C10H10N5O6V (#2) by r2SCAN+rVV10 => N–H nearest-neighbor distance 1.03 Å, C–H nearest-neighbor distance 1.08 Å, C–O nearest-neighbor distance 1.22 Å, C–N nearest-neighbor distance 1.32 Å, V–O nearest-neighbor distance 1.62 Å
Sc4PbC2S (#187) by r²SCAN => N_3d(EF) of Sc in states/(eV·Sc atom) 0.27, N_6s(EF) of Pb in states/(eV·Pb atom) 0.026, N_6p(EF) of Pb in states/(eV·Pb atom) 0.29, N_2p(EF) of C in states/(eV·C atom) 0.017, N_3p(EF) of S in states/(eV·S atom) 0.018
CuHg2NiF8 (#2) by r2SCAN+U => calculated band-gap energy 1.95 eV
NbN (#109) by HSE06 => calculated smallest valence-to-conduction band separation at the same k-point 1.20 eV, calculated SOC-corrected band gap 0.81 eV [measured: NbN (Fm-3m): band gap = 0 eV (a metal, no gap)]
Y3Ni6Ga2 (#229) by r²SCAN => intensity reflection coefficient at 450 nm 50 %, intensity reflection coefficient at 550 nm 65 %, intensity reflection coefficient at 633 nm 69 %, intensity reflection coefficient at 650 nm 70 %
La8GeTe4S3 (#166) by r2SCAN+rVV10 => number of 5d electrons per lanthanum atom in filled states 2.1, number of 4f electrons per lanthanum atom in filled states 0.2, mean energy of the filled lanthanum 4f states measured from the Fermi level -2.21 eV, number of 4s electrons per germanium atom in filled states 1.3, mean energy of the filled germanium 4s states measured from the Fermi level -7.86 eV, number of 4p electrons per germanium atom in filled states 2.9
monoclinic CuF2 by r2SCAN shifted to the HSE06 gap => index of refraction for 589 nm light polarized perpendicular to the bc-plane 1.57, RI at 589 nm (along b) 1.67, RI at 589 nm (along c) 1.70
CaSb2F8 (C2/m) by r2SCAN+rVV10 => modulus of elasticity in shear 13.7 GPa, elastic modulus 36.1 GPa, lateral contraction ratio ν 0.32, mass per unit volume 4.24 g cm⁻³, bulk modulus B 32.0 GPa, AU 6.8
In2S3 (#11) by r²SCAN => In–S nearest-neighbor distance 2.41 Å
C14H8N2O6U (#2) by r2SCAN+rVV10 => principal EFG component Vzz at the N site -10.9 ×10²¹ V/m², asymmetry parameter η of the N EFG tensor 0.39, N NQCC (absolute value) 5.40 MHz, N NQR frequency ν_NQR (highest line) 4.58 MHz, principal EFG component Vzz at the U site 99.9 ×10²¹ V/m², asymmetry parameter η of the U EFG tensor 0.06
Sr2MgCu3Ge4 (#115) by r²SCAN => formation energy per atom -0.38 eV atom⁻¹
Ag2OsBr6 (#148) by r2SCAN+rVV10 => Os–Br nearest-neighbor distance 2.49 Å, Ag–Br nearest-neighbor distance 2.76 Å